Calculated properties

MgUSr2O6 (Fm-3m)
functional: PBEsol
directional harmonic mean hole mass ⟨1/m_h*⟩⁻¹: 2.886 m₀
G_VRH: 58.51 GPa
polycrystalline Young's modulus (Hill): 151.0 GPa
C11: 206.6 GPa
C12: 76.92 GPa

ordered SnSe0.25S0.75 (Cm), Cm ordered phase, 40% dissimilar pairs
functional: PET-MAD-S 1.6 (machine-learned potential)
remark: doubtful: it includes the strain energy of another functional's geometry
energy measured from that of the Cm ordering with an unlike-pair fraction of 50%: 0.282 meV/atom

ZrSn2O4 (P42/mbc)
functional: r2SCAN
formation enthalpy: -2.32 eV per atom

WMoTl2PbO8 (R3m)
functional: PBEsol
remark: doubtful
directional harmonic mean hole mass ⟨1/m_h*⟩⁻¹: 1.318 m₀

AlVHf2 (P4/mmm), constrained to the Hf2VIn lattice
functional: r2SCAN
spin polarization P close to the Fermi level: -66.73 %
maximum spin magnetic moment on a single atom: 1.872 Bohr magnetons

Cu4MnS5 (I-4), ε_biax = +2% in the (001) plane, all other strains zero
functional: r2SCAN
D(E) averaged from about 0.2 eV below to about 0.2 eV above E_F: 0.528 states/eV per atom
spin polarization P close to the Fermi level: 37.82 %
maximum spin magnetic moment on a single atom: 2.703 Bohr magnetons

Cu3Se2 (R32), at 12 GPa
functional: HSE06
volume: 15.1 Å³/atom
measured: Cu3Se2 (P-421m) at ambient pressure: volume 17.54 Å³/atom (diffraction)

Zn3S2Se (P-4m2)
functional: HSE06
electron band mass: 0.17 m₀

Zn5Hg2S7 (R3m)
functional: PBEsol
calculated E_g: 0.39 eV

RuNiF6 (P312), -2% axial strain in the [1-100] direction
functional: r2SCAN
volume: 11.5 Å³/atom

SnZnMn6N2 (P4/mmm)
functional: r2SCAN
unit cell dimension a: 4.023 angstrom
unit-cell parameter c: 8.078 angstrom
density: 6.881 g cm⁻³
avg. NN distance r_NN: 2.168 angstrom
shortest N–neighbor distance in the first coordination shell: 1.986 angstrom
longest N bond length in the first coordination shell: 2.053 angstrom

germanium disulphide (GeS2) (P42/nmc)
functional: r²SCAN+D3(BJ)
G_VRH: 19.21 GPa
polycrystalline Young's modulus (Hill): 48.43 GPa
C11: 156.2 GPa
C12: -3.05 GPa
C13: 12.38 GPa
measured: GeS2 (amorphous): shear modulus 8.9 GPa, Young's modulus 20 GPa